First-principles data

Formula & Symmetry & System & Theory & Remark & Highest zone-center phonon frequency [cm⁻¹] & measured \\
\hline
SnSi3 & Fmm2 & - & GFN1-xTB (tight binding) & without LO-TO splitting & 473 & - \\
NbSiC2 & P63mc & at 20 gigapascals & PBEsol & without LO-TO splitting & 799 & - \\
rock-salt NaH & - & ε_[001] = -2.4%, uniaxial & PBE+D3(BJ) & without LO-TO splitting & 658 & unstrained NaH (Fm-3m): highest zone-centre phonon 500.3 cm⁻¹ (powder, zone-centre TO phonon) \\
AlGaP2 & P-4m2 & -2.25% uniaxial strain along [110], other dimensions held & LDA & without LO-TO splitting & 461 & - \\
Ti8Si5Ge3 & Pm & - & MACE-MPA-0 (machine-learned potential) & without LO-TO splitting & 382 & - \\
B2 ScAg & Pm-3m & - & PW91 & without LO-TO splitting & 166 & - \\
K2TaNbO6 & Fm-3m & - & PBEsol & without LO-TO splitting & 900 & - \\
δ-WN & P-6m2 & - & r2SCAN & without LO-TO splitting & 476 & - \\
HgPbBi2 & P4/mmm & - & PET-OMat-S (machine-learned potential) & without LO-TO splitting & 62 & - \\
cubic perovskite BaSnO3 & - & ε_[111] = -1%, uniaxial & rigid-ion Morse (force field) & without LO-TO splitting & 676 & BaSnO3 (cubic perovskite, Pm-3m): highest zone-centre phonon 723 cm⁻¹ (single crystal, LO3 mode, flux-grown, far-IR spectroscopy) \\
AgCuCl2 & P3m1 & +1.2% biaxial strain in the (0001) plane & PBE & without LO-TO splitting & 233 & - \\
CoCuAl & F-43m & - & SevenNet-0 (machine-learned potential) & without LO-TO splitting & 311 & - \\